Formula, Symmetry, Case, Theory, Calculated band gap Eg [eV], measured
CsCl-type TlBr, -, -, HSE, 2.7, "band gap 2.68 eV (CsCl type, indirect)"
Sn₃N₄, I4̄3d, -, HSE06@PBE, 1.0, "Sn3N4 (Fd-3m): band gap 1.6 eV (powder, soft X-ray absorption and emission spectroscopy)"
α-SnO, P4/nmm, -, LDA (VWN), 0.2, "band gap 0.7 eV (indirect, optical absorption)"
α-BeSO₄, -, -2% uniaxial strain along [110], GGA-PBE, 7.1, -
Sc₂InN₃, Immm, -, revPBE, 1.2, -
VNbCN, R3m, "-2.4% biaxial strain in the (0001) plane, other dimensions held", r²SCAN, 0.0, -
HfSnSe4, -, sheet, revPBE, 0.0, -
B2 RbI, -, -1% biaxial strain in the (001) plane, GGA-PBEsol, 3.4, "unstrained RbI (rocksalt, Fm-3m): band gap 6.1 eV"
HfSnS3Se, P3m1, +2.4% uniaxial strain along [1-100], optB88-vdW, 0.5, -
ordered Mg₀.₇₅Cd₀.₁₂₅Zn₀.₁₂₅O, P4/mmm, "+2% uniaxial strain along [001], other dimensions held", GGA-PBEsol, 1.1, -
ordered Zr₀.₅Ti₀.₅O₂, Cmmm, +3.6% biaxial strain in the (001) plane, vdW-DF-cx, 2.1, "unstrained Zr0.5Ti0.5O2 (alloy, Pbcn): band gap 3.65 eV (diffuse reflectance at room temperature)"
macedonite (PbTiO₃), -, -, GW (G0W0@PBE), 3.2, -